Simulation summary

Crystal, Space group, Case, Theory, Remark, Result, lab value
PdAgO2 (palladium silver oxide), Pmmm, -1% (001) biaxial strain, r2SCAN, -, lattice constant a 2.968 Å; cell length b 3.321 Å; c-axis length 5.474 Å; density 7.580 g/cm^3; average nearest-neighbor distance 2.044 Å; shortest center-to-vertex distance in the Pd coordination polyhedron 2.004 Å, -
CaAlSb (calcium aluminum antimonide), I4/mmm, -, LDA, -, D(E) averaged from about 0.2 eV below to about 0.2 eV above EF 0.477 states/eV per atom, -
Au2Rb2Cs2HCl, P2/m, -, LMBJ, -, conduction-band effective mass 0.75 m0, -
AlIn2NAs2, P3m1, -, r2SCAN+SOC, -, heat of formation -0.20 eV atom⁻¹, -
RaPdBr6 (radium palladium bromide), R-3m, -, PBE0-1/3, -, theoretical bandgap 2.44 eV, -
Sc2AlF9 (scandium aluminum fluoride), P-3m1, -0.8% (0001) biaxial strain, r2SCAN+D3(BJ)-ATM, -, theoretical minimum direct band gap 7.251 eV, -
Mg2BeTe3 (magnesium beryllium telluride), Cc, -, PBEsol+D3(BJ), -, heat of formation -0.57 eV atom⁻¹, -
CaLiZrIn, F-43m, -, BEEF-vdW, -, atomic volume 24.4 Å³/atom, -
BaSrSnO4 (barium strontium tin oxide), Cmcm, -, LAK, doubtful: it includes the strain energy of another functional's geometry, heat of formation -2.69 eV atom⁻¹, -
PdSnBi2 intermetallic, Cmmm, -, LDA, -, atomic volume 26.3 Å³/atom, -
Mo5Pt3 intermetallic, Cmmm, -, BEEF-vdW, -, D(E) averaged from about 0.2 eV below to about 0.2 eV above EF 0.782 states/eV per atom, -
SrSc2HfO6 (strontium scandium hafnium oxide), R-3, -, PBEsol, doubtful, directionally averaged hole effective mass (harmonic mean) 1.097 m0, -
AgRh3Cu6 intermetallic, Pm, -, PBEsol, -, theoretical bandgap 0.00 eV, -
SrV2O6 (strontium vanadium oxide), C2/m, at 2 GPa, PBEsol, -, lowest optical phonon frequency at Γ (imaginary shown as negative) 99.70 cm-1; mean clamped-ion dielectric constant 5.211; directionally averaged long-wavelength refractive index 2.283, -
Ru7Ir intermetallic, Fmm2, -, HSE06, -, theoretical bandgap 0.00 eV, -
PdRb2Cl2FBr, Amm2, -, PBEsol, -, atomic volume 29.1 Å³/atom, -
LaZnGe (lanthanum zinc germanide), P6/mmm, -, mBEEF, doubtful: it includes the strain energy of another functional's geometry, heat of formation -0.55 eV atom⁻¹, -
Ga3CuAs2Te2, P-4m2, +1% (110) biaxial strain, r2SCAN, -, atomic volume 25.2 Å³/atom, -
Fe3Ga intermetallic, Immm, "under uniaxial strain of +2% in the [010] direction, other dimensions fixed", r2SCAN, -, magnetization M 1.93 μB per atom, -
Pb3SnO (lead tin oxide), Pm-3m, -, MACE-MPA-0 (machine-learned potential), -, atomic volume 26.1 Å³/atom, -
ordered Hf0.75Ti0.25P, P3m1, -, PBEsol+DMFT, -, maximum dynamically screened moment of a d shell in the paramagnetic state 0.107 μ_B; maximum instantaneous local moment of a d shell 1.605 μ_B; quasiparticle mass enhancement 1.064, -
ScRuP, P-62m, -, r2SCAN, -, density 6.579 g/cm^3; average nearest-neighbor distance 2.525 Å; lattice constant a 6.540 Å; c-axis length 3.619 Å; mean Sc-site bond distance (CN = 15) 2.982 Å, -
ordered Mg0.4Hg0.4Zn0.2Se, R3m, -, DD-r2SCANH, -, theoretical bandgap 1.43 eV, -
Hf2Zr3Cu, P4/mmm, -, rSCAN, -, D(E) averaged from about 0.2 eV below to about 0.2 eV above EF 1.055 states/eV per atom, -
CsCuC2 (cesium copper carbide), P4/mmm, lattice parameters set to RbCuC2 values, LDA, without LO-TO splitting, highest optical phonon frequency at Γ 1999 cm-1, "unstrained CsCuC2 (P42/mmc): highest zone-centre phonon = 1945 cm⁻¹ (powder, Raman)"
B5N3PAs, Imm2, +4.5% (100) biaxial strain, B3PW91, -, theoretical minimum direct band gap 1.509 eV, -
Ba2SrMg2Sb4, C2/m, -, r2SCAN, -, density 4.824 g/cm^3; average nearest-neighbor distance 3.074 Å; lattice constant a 17.80 Å; cell length b 4.903 Å; c-axis length 7.605 Å; β angle of the conventional unit cell 111.4 deg, -
La3GdY4Bi4 intermetallic, C2/m, -, HSE06, -, heat of formation -0.81 eV atom⁻¹, -
SrKTlO2 (strontium potassium thallium oxide), C2/m, -, vdW-DF-C09, -, atomic volume 20.6 Å³/atom, -
YAgSe2 (yttrium silver selenide), C2/m, -, MACE-MPA-0 (machine-learned potential), -, atomic volume 27.0 Å³/atom, -
Nb2Mo4IrAl intermetallic, Pm, -, r2SCAN, doubtful, e-ph coupling constant 1.425; electron mean free path at 300 K 0.964 nm, -
Sr2SnS4 (strontium tin sulfide), P2_1/m, -, PET-MAD-S 1.6 (machine-learned potential), without LO-TO splitting, highest optical phonon frequency at Γ 383 cm-1, -